{"compound": "HNa2PZn", "space_group": "P21/m, #11", "method": "r²SCAN+rVV10", "average volume per atom [Å^3/atom]": 16.7}
{"compound": "YCdAl", "space_group": "Cmcm", "method": "r2SCAN", "average volume per atom [Å^3/atom]": 22.9}
{"compound": "SrSnO2", "space_group": "Pmmn", "method": "HSE06", "average volume per atom [Å^3/atom]": 21.6}
{"compound": "Cu2O5Y2", "space_group": "C2/m, #12", "method": "SevenNet-0 (machine-learned potential)", "average volume per atom [Å^3/atom]": 12.5, "experiment": "Cu2O5Y2 (Pna21): volume = 13.07 Å³/atom (diffraction)"}